Within LAK, SnSi3O8 (C2) is found to have a CBM effective mass of 0.65 mₑ.
RuPt₂Ni (P4/mmm) (-2.4% uniaxial strain along [110]) was studied in SCAN (remark: doubtful), where its mean carrier speed at the Fermi energy equals 3.084 10⁵ m/s.
Within SevenNet-0 (machine-learned potential), HfTa2C3 (P-3m1) (-3.6% biaxial strain in the (0001) plane) is found to have an atomic volume of 11 Å³/atom.
alpha-ZrSi (Pnma) (-0.75% biaxial strain in the (010) plane) was studied in PET-OMAD-S (machine-learned potential), where its atomic volume equals 17 Å³/atom. As measured, unstrained ZrSi (Pnma) has a volume of 17.41 Å³/atom (diffraction).
Within WC, InAlSb₂ (P-4m2) is found to have a lowest Γ-point phonon frequency excluding acoustic modes (imaginary reported as negative) of 47.79 1/cm.
A sheet of SnGeSe2 (+2.4% biaxial strain in its plane) was studied in PW91 (remark: doubtful), where its E_vac − E_CBM equals 3.8 eV.
MgGeN2 (P3m1) was studied in DFT (PBE), where its c44 equals 54.84 GPa, its ν_VRH equals 0.268, its v_L (polycrystal) equals 7.234 km/s, its polycrystalline shear wave velocity equals 4.070 km/s and its Debye temperature from elastic wave velocities equals 583.6 K.
Within r2SCAN meta-GGA, MgV₂Nb₂O₉ (Cmc2₁) is found to have a magnetic moment per atom of 0.0 μB per atom.
KLiSnN₂ (P-4m2) (+1% biaxial strain in the (100) plane) was studied in PBEsol+D3(BJ) (remark: without LO-TO splitting), where its highest optical phonon frequency at Γ equals 574 1/cm.
Zr₂WMoN₄ (Cm) (-0.5% biaxial strain in the (001) plane) was studied in r2SCAN meta-GGA, where its unit-cell edge length a equals 12.64 Å, its cell parameter along the b axis equals 2.976 Å, its c-axis length equals 5.123 Å, its crystallographic density D_x equals 9.714 g/cm^3, its mean nearest-neighbour distance equals 2.200 Å and its shortest center-to-vertex distance in the Zr coordination polyhedron equals 2.237 Å.
Within HSE06@PBE, cesium hafnium chloride (Fm-3m) is found to have a calculated smallest direct gap of 5.813 eV. Experiment gives it an optical gap of 5.6 eV (powder, photoluminescence excitation maximum of the intrinsic 375 nm emission).
Within DFT (PBEsol), dibarium silicide (Fm-3m) (+1.5% biaxial strain in the (001) plane, other dimensions held) is found to have a mean nearest-neighbour distance of 3.426 Å, a shortest center-to-vertex distance in the Ba coordination polyhedron of 3.426 Å and a d_max from Ba to its first coordination shell of 3.426 Å.
TiCoGe (P-62m) (+2.4% biaxial strain in the (11-20) plane) was studied in PET-OMat-S (machine-learned potential), where its atomic volume equals 14 Å³/atom.
MnRuO3 (R3c) was studied in CHGNet 0.3.0 (machine-learned potential), where its lowest Γ-point phonon frequency excluding acoustic modes (imaginary reported as negative) equals 81.59 1/cm.
Within DFT (PBEsol), Fe₃Pd (Pm-3m) (remark: not the ground state; doubtful: the cells may be in different spin or electronic states, so their differences needn't come from the stated change) is found to have a magnetic moment per atom of 1.9 μB per atom.
Within DFT (PBE), AgAlTe2 (R3m) is found to have a unit-cell edge length a of 4.513 Å, a c-axis length of 21.83 Å, a crystallographic density D_x of 5.046 g/cm^3 and a mean nearest-neighbour distance of 2.657 Å.
A sheet of lead(II) oxide was studied in r2SCAN meta-GGA, where its valence band maximum below the vacuum level equals 4.9 eV.
H₂Mg₂SiO₅ (Imm2) was studied in DFT (PBEsol), where its CBM effective mass equals 0.46 mₑ.
Within PET-OMAD-S (machine-learned potential), PtNi₃Si₄ (Cmc2₁) (-0.8% uniaxial strain along [010]) is found to have an elastic strain energy of 0.368 meV per atom and a tension-positive uniaxial stress of -1.146 GPa.
A sheet of SnSb₂Te₄ was studied in HSE06@PBE, where its calculated band-gap energy equals 0.7 eV.
Ga6As (R-3m) was studied in PW91 (remark: doubtful: it includes the strain energy of another functional's geometry), where its formation energy from the elements equals 0.0 eV per atom.
cubic MgTi₂O₄ (+2% biaxial strain in the (001) plane) was studied in DFT (PBEsol) (remark: doubtful), where its elastic strain energy equals 4.935 meV per atom and its ⟨σ_∥⟩ (tension positive) equals 3.729 GPa.
Within DFT (PBEsol), InAl₂F₉ (P4/mmm) (at 1.5 GPa) is found to have a reciprocal of the direction-averaged inverse hole effective mass of 2.781 mₑ.
K₈SeS₃ (Pm-3m) was studied in AM05, where its atomic volume equals 35 Å³/atom.